We ran r2SCAN+rVV10 on Sc₄SbAs₃H (No. 25) (NM calculation) and found that its formation energy from the elements is -1.12 eV atom⁻¹.
We ran r2SCAN on Mg₃Cr₂F₁₂ (No. 113) and found that its formation energy from the elements is -3.46 eV atom⁻¹.
When CrMn₄Si₂ (No. 129) is calculated with r2SCAN, the formation energy from the elements is -0.23 eV atom⁻¹.
We ran r2SCAN+rVV10 on CsY₆Ni₃Si₃Cl₆ (No. 189) and found that its formation energy from the elements is -1.70 eV atom⁻¹.
When AgGaAl₂P₂S₂ (No. 26) is calculated with r2SCAN, the formation energy from the elements is -0.76 eV atom⁻¹.
When NaSr₄SnSe₃S (No. 59) is calculated with r2SCAN, the formation energy from the elements is -1.93 eV atom⁻¹.
When Sc₂Mo₃O₁₂ (No. 167) is calculated with r2SCAN, the formation energy from the elements is -2.68 eV atom⁻¹.
We ran r2SCAN on HfTiO4 (P2/c) and found that its formation energy from the elements is -3.54 eV atom⁻¹. Measurements on HfTiO4 (orthorhombic alpha-PbO2 type, disordered, Pbcn) find a formation enthalpy of -3.513 eV/atom (powder, 298 K, oxide-melt solution calorimetry with tabulated oxide enthalpies).
We ran r2SCAN on Ba₃BeO₃(O₂) (No. 51) and found that its formation energy from the elements is -2.48 eV atom⁻¹.
When ZrTi4MoO13 (C2/m) is calculated with r2SCAN+rVV10, the formation energy from the elements is -3.13 eV atom⁻¹.
When Cd₁₆Zn₁₅InPTe₃₁ (No. 8) is calculated with HSEsol, the formation energy from the elements is -0.53 eV atom⁻¹.
When BaSc₇Sb₄S₄ (No. 47) is calculated with PBEsol, the formation energy from the elements is -1.43 eV atom⁻¹.
We ran revTPSS on IrPt (C2/m) and found that its formation energy from the elements is 0.02 eV atom⁻¹.
We ran r2SCAN on rutile FeO₂ and found that its formation energy from the elements is -1.42 eV atom⁻¹.
We ran r2SCAN on Sc4Zr2Ti3Al19 (Pmmm) and found that its formation energy from the elements is -0.49 eV atom⁻¹.
When In₂(CN₂)₃ (No. 193) is calculated with r2SCAN+rVV10, the formation energy from the elements is 0.00 eV atom⁻¹.